We ran r²SCAN+U on Ba6Co5NbO17 (barium cobalt niobium oxide) (R3m) and found that its formation enthalpy is -2.25 eV per atom.
We ran r²SCAN on NaLiSn2S5 (sodium lithium tin sulfide) (C222_1) and found that its formation enthalpy is -0.81 eV per atom.
We ran HSEsol on CuCdBS3 (P21) and found that its formation enthalpy is -0.56 eV per atom.
When CsCu3O4 (cesium copper oxide) (P4/mmm) is calculated with r²SCAN+rVV10, the formation enthalpy is -0.92 eV per atom.
We ran PBE on BeV2O4 (Fd-3m) and found that its formation enthalpy is -2.37 eV per atom.
We ran r²SCAN on intermetallic PtCdGa (P4/nmm) and found that its formation enthalpy is -0.50 eV per atom.
We ran r²SCAN on ClMoO4Yb (C2/m) and found that its formation enthalpy is -2.55 eV per atom.
We ran r²SCAN on BH4Li (R3m) and found that its formation enthalpy is -0.34 eV per atom. Experimentally, BH4Li (Pnma) has a formation enthalpy of -184 kJ/mol (298 K).
When intermetallic HfV2 (I4_1/amd) (NM calculation) is calculated with r²SCAN, the formation enthalpy is 0.06 eV per atom.
We ran PBE on CsCl-type LaZn (Pm-3m) and found that its formation enthalpy is -0.32 eV per atom. In experiments on it, the formation enthalpy is -60 kJ/mol (give or take 0.053, at 298 K, by solution calorimetry in tin).
We ran r²SCAN on Sc3Pd2Au7 (P4/mmm) (no spin) and found that its formation enthalpy is -0.59 eV per atom.
We ran r²SCAN+rVV10 on Bi2ILaO4 (P4mm) and found that its formation enthalpy is -1.97 eV per atom.
When TlAgS2 (thallium silver sulfide) (Pmc2_1) is calculated with HSE06, the formation enthalpy is -0.22 eV per atom.
We ran r²SCAN on Nb3Fe8Al9 (P4/mmm) and found that its formation enthalpy is -0.17 eV per atom.
We ran r²SCAN on TiCo5Si2 (titanium cobalt silicide) (P4/mmm) and found that its formation enthalpy is -0.44 eV per atom.
We ran r²SCAN+rVV10 on SrNiN (Cmcm) and found that its formation enthalpy is -0.62 eV per atom.
When LuO8P2Tl (C2/m) is calculated with HSE06, the formation enthalpy is -2.36 eV per atom.
We ran r²SCAN on KLuSe2 (potassium lutetium selenide) (I4_1/amd) (NM calculation) and found that its formation enthalpy is -1.80 eV per atom.
We ran PBE on La2Th5O13 (R-3m) and found that its formation enthalpy is -3.76 eV per atom.
We ran HSE06 on K3GaF6 (potassium gallium fluoride) (Fm-3m) and found that its formation enthalpy is -2.91 eV per atom.
We ran r²SCAN+rVV10 on Ba2Au (Fm-3m) and found that its formation enthalpy is -0.50 eV per atom.
When MoSi2-type PdZr2 (I4/mmm) is calculated with PBE, the formation enthalpy is -0.49 eV per atom.
We ran PBE on Li2Mn3V2Cl12 (lithium manganese vanadium chloride) (P312) and found that its formation enthalpy is -1.23 eV per atom.
When NaPd4S8 (sodium palladium sulfide) (P-1) (NM calculation) is calculated with r²SCAN, the formation enthalpy is -0.38 eV per atom.